formula & space group & theory & result & measured \\
\hline
La2CoGe & P21/m, monoclinic & r2SCAN meta-GGA & zz component of the Co electric-field-gradient tensor in its principal axis system 4.53 ×10²¹ V/m²; η_Q(Co) 0.43; magnitude of the Co quadrupole coupling constant 46.0 MHz; highest ν_NQR(Co) 9.67 MHz; zz component of the Ge electric-field-gradient tensor in its principal axis system -0.64 ×10²¹ V/m²; η_Q(Ge) 0.39 & - \\
CrRh2Pt3 & Fddd, orthorhombic & r2SCAN meta-GGA & density of states at the Fermi energy including spin-orbit interaction 1.16 per eV per atom; cohesive energy including spin-orbit coupling 5.09 eV per atom & - \\
Ni3In2S2 & R-3m, rhombohedral & r2SCAN meta-GGA & wavelength of the reflectance dip 420 nm; reflectance R(λ_dip) 36 % & - \\
RbTl2CdCl5 & Immm, orthorhombic & HSE06 hybrid DFT & calculated electronic band gap 4.05 eV & - \\
HfV4W & F-43m, cubic & r2SCAN meta-GGA & absorption cross section per unit volume of a small sphere in water from 400 to 700 nm 9.6 μm²/μm³; absorption cross section per unit volume of a small sphere in water from 700 to 1350 nm 3.1 μm²/μm³ & - \\
TiAgAu & P4/nmm, tetragonal & r2SCAN meta-GGA & unscreened Drude plasma frequency ħω_p 4.20 eV; smallest principal value of unscreened ħω_p 2.95 eV; position of the lowest plasmon resonance 11.40 eV; −Re(ε)/Im(ε) at a wavelength of 633 nm 0.42; opaque-surface solar absorptance α_sol 38 %; T_vis of a 10 nm film 22 % & - \\
C7H7NO2 & P21, monoclinic & r2SCAN+rVV10 & cell volume per atom 8.7 Å^3/atom & volume = 9.50 Å³/atom (293 K, diffraction) \\
CsRbIn2Br8 & I-4 & r2SCAN+rVV10 & ΔH_f -1.36 eV per atom & - \\
Cs2KTlSb2 & Ibam, orthorhombic & r2SCAN+rVV10 & cell volume per atom 42.8 Å^3/atom & - \\
CuGaP2Cl4 & Ccce, orthorhombic & HSE06 hybrid DFT & calculated E_g^dir 4.20 eV; calculated E_gap with SO coupling 4.17 eV & - \\
KAcCu2Sb2 & P-3m1, trigonal & r2SCAN+rVV10 & density of states at the Fermi energy including spin-orbit interaction 0.16 per eV per atom & - \\
Pb3V4O3F19 & Cc, monoclinic & r2SCAN+U & electron DOS mass m_de 18 m0; electron effective density of states (Nc) at 300 K 1.9e+21 cm^-3; energy difference from the first conduction band to the next with the same spin 0.00 eV; absolute energy difference between the majority- and minority-spin conduction band edges 0.24 eV; hole effective mass m_h* 26 m0; density of states effective mass of holes 10 m0 & - \\
Cs2Sr(TeO3)2 & R-3m, rhombohedral & r2SCAN meta-GGA & cell volume per atom 22.1 Å^3/atom & - \\
Cs3MnI5 & I4/mcm & r2SCAN+U+rVV10 & energy above the ground-state hull 0.0 meV/atom; density ρ 4.34 g/cm^3; SOC-corrected formation energy -1.485 eV per atom & - \\
CdCoP2O7 & P1 & r2SCAN+U & average Bader volume per Cd atom 14.4 Å^3; average Bader volume per Co atom 9.7 Å^3; average Bader volume per P atom 2.8 Å^3; average Bader volume per O atom 13.9 Å^3 & - \\
SrLa2Pt9 & R-3m, rhombohedral & r2SCAN meta-GGA & real part ε_1 of the complex permittivity for 633 nm light -4.2; imaginary part of the dielectric function at 633 nm 23 & - \\
MgPd2Zn2 & P4/mbm & r2SCAN meta-GGA & plasma frequency 6.49 eV; root-mean-square Fermi velocity 8.84 ×10⁵ m/s; product of resistivity and mean free path 11.4 ×10⁻¹⁶ Ω m²; lowest Drude plasma frequency 6.00 eV; ħω_p (max) 6.72 eV; resistivity–mean free path product along the best axis 11.0 ×10⁻¹⁶ Ω m² & - \\
Ba2Sr2Zn3Si5 & P-6m2 & r2SCAN meta-GGA & imaginary part of the interband dielectric function at 3 eV 11; imaginary part of the interband dielectric function at 5 eV 7.5 & - \\
Pb2NbO2(SeO3)2Cl & P21 & r2SCAN meta-GGA & energy offset between the first and second valence bands 0.00 eV & - \\
Sr2MnPtO6 & I4/m & r2SCAN+U & plasma frequency 2.35 eV; root-mean-square Fermi velocity 2.99 ×10⁵ m/s; product of resistivity and mean free path 33.6 ×10⁻¹⁶ Ω m²; lowest Drude plasma frequency 1.09 eV; ħω_p (max) 3.77 eV; resistivity–mean free path product along the best axis 15.6 ×10⁻¹⁶ Ω m² & - \\
cobalt hydroxyfluoride (Co(OH)F) & R3m, rhombohedral & r2SCAN+U+rVV10 & avg. Bader charge (Co) 1.47 e; avg. Bader charge (O) -1.30 e; avg. Bader charge (H) 0.64 e; avg. Bader charge (F) -0.80 e & - \\
Ca2LaBiO6 & R-3 & r2SCAN meta-GGA & cell volume per atom 15.4 Å^3/atom & - \\
Y6Sb2Te3S & C2/m, monoclinic & r2SCAN+rVV10 & modulus of rigidity 39.7 GPa; E-modulus 99.6 GPa; Poisson's ratio 0.26; density ρ 5.91 g/cm^3; bulk modulus under hydrostatic loading 67.9 GPa; universal elastic anisotropy (A_U) 1.3 & - \\
PdPt3In4 & R3 & r2SCAN meta-GGA & ρλ along the worst axis 20.8 ×10⁻¹⁶ Ω m² & - \\
ErZnAl & P63/mmc, hexagonal & r2SCAN meta-GGA & real part ε_1 of the complex permittivity for 633 nm light -4.7; imaginary part of the dielectric function at 633 nm 12 & - \\
thallium(I) molybdate (Tl2MoO4) & C2, monoclinic & r2SCAN meta-GGA & single-crystal elastic constant C46 -1.9 GPa & - \\
WFe4Ni & F-43m, cubic & HSE06 hybrid DFT & calculated electronic band gap 0.00 eV & - \\
Rh2IrPt2 & Immm, orthorhombic & r2SCAN meta-GGA & average Bader volume per Rh atom 13.2 Å^3; average Bader volume per Ir atom 15.0 Å^3; average Bader volume per Pt atom 15.4 Å^3 & - \\
Mg6Rh5Ir & Immm, orthorhombic & r2SCAN meta-GGA & imaginary part of the interband dielectric function at 3 eV 8.5; imaginary part of the interband dielectric function at 5 eV 5.5 & - \\
ZrNbAl6 & P4/mmm, tetragonal & r2SCAN meta-GGA & real part ε_1 of the complex permittivity for 633 nm light 12; imaginary part of the dielectric function at 633 nm 22 & - \\
PbPu2O6 & C2/m & r2SCAN meta-GGA & magnetic moment 0.00 μ_B/atom & - \\
Ag6TaNbTe8 & P-4m2, tetragonal & r2SCAN+rVV10 & magnitude of the Nb quadrupole coupling constant 0.391 MHz; highest ν_NQR(Nb) 0.065 MHz & - \\